As measured, HgSO4 (Pmn21) has a formation enthalpy of -707.4 kJ/mol, or -1.222 eV/atom (powder, standard thermochemical table). At the r²SCAN level, HgSO₄ in Pmn2₁, no. 31 shows a formation energy of -1.14 eV/atom. According to r²SCAN, the (100) surface of Ba2AlGe2 in Immm has a surface energy of 0.75 J/m2. According to r²SCAN, the (210) Fe₈AuSe₁₅ surface in P1, no. 1 has a surface energy of 0.37 J/m2. At the r²SCAN+rVV10 level, Au₃TaTe₄ in P4̄3m, no. 215 shows a volume of 30.1 Å³/atom. At the LDA level, full-Heusler Ni₂NbSn shows a bulk modulus of 207 GPa. At the r²SCAN level, BiTeSe in P2₁/c, no. 14 shows a magnetic moment of 0.00 μB/atom. At the r²SCAN+D4 level, Si₂SeS in Pmc2₁, no. 26 shows a magnetic moment of 0.00 μB/atom. According to r²SCAN, the (11-21) surface of Er2PdSi3 in P6/mmm has a surface energy of 1.45 J/m2. According to r²SCAN, HfMnSi₂ in Pbam, no. 55 has an energy of the cheapest swap of two unlike atoms of 2.26 eV. According to r²SCAN, Sr₂CeIrO₆ in P2₁/c, no. 14 has a bulk modulus of 151 GPa. According to r²SCAN, ErCoSi in Pnma, no. 62 has a volume of 16.2 Å³/atom. At the the study of doping limits (r²SCAN, against HSE06's band edges) level, Sr₂SnO₄ in Pbam, no. 55 shows a p-type doping limit above the valence-band top of 1.06 eV and a n-type doping limit below the conduction-band bottom of 0.15 eV. According to r²SCAN, Ni₅Pt₇ in C2/m, no. 12 has a formation energy of -0.08 eV/atom. At the r²SCAN level, CsCdInF6 in Imma shows a volume of 19.3 Å³/atom. According to r²SCAN+rVV10, the (110) Sr₃ZnON₂ surface in P4/mmm, no. 123 has an ionization potential of 2.96 eV. At the r²SCAN level, the (131̄) CuSn₂Sb₃ surface in Cc, no. 9 shows a surface energy of 0.50 J/m2. At the r²SCAN level, Li2In2SiSe6 in Cc shows a magnetic moment of 0.00 μB/atom. According to r²SCAN, ZnGeF₆ in Fm3̄m, no. 225 has a volume of 13.8 Å³/atom. According to r²SCAN+rVV10, MgZn₃S₄ in P4̄3m, no. 215 (remark: no self-trapped carrier was found) has a hole self-trapping energy of 0.00 eV. According to r²SCAN0, Sr16RuSi7O32 in P1 has a formation energy of -3.18 eV/atom. At the PBEsol, at the ground state's structure level, NaLa(CO₃)₂ in Pmc2₁, no. 26 shows an estimated depth of Ce³⁺'s 5d level below the conduction band of 0.45 eV. At the HSE06+D3 level, Li2SrGeSe4 in I-42m shows a calculated band gap of 2.13 eV. According to r²SCAN, the (001) surface of AgSi29N40 in P1 has a surface energy of 2.06 J/m2. At the r²SCAN level, YPt₂B in P6₂22, no. 180 shows a shear modulus of 55 GPa and a Young's modulus of 149 GPa. At the r²SCAN level, InZr₄N₃ in P6₃/mmc, no. 194 (species: N2) shows a mean energy to give off all its N2 of 7.69 eV per molecule and a mass that it can give off as N2 of 8.1 %. At the r²SCAN, from the Fermi surface level, KCu₃Sb₂ in C2/m, no. 12 shows a mean plasma frequency of 3.66 eV. When Fe2P2O7 (P-1) is measured, the volume is 11.12 Å³/atom (diffraction). According to HSE, Fe2P2O7 in P-1 has a volume of 11.5 Å³/atom. According to HSE, Ba₁₆Hf₃Ti₁₂SiO₄₈ in R3m, no. 160 (no spin) has a density of 6.50 g/cm³. At the r²SCAN level, HoCo₂Si₂ in I4/mmm, no. 139 shows a formation energy of -0.78 eV/atom. At the r²SCAN level, ScMg₃ in Fm3̄m, no. 225 shows a bulk modulus of 46 GPa. At the r²SCAN level, ZnAl₂GeN₄ in Pc, no. 7 shows a magnetic moment of 0.00 μB/atom. According to GGA-PBEsol, the (10-1) surface of Bi11CrF36 in C2 has a surface energy of 0.32 J/m2.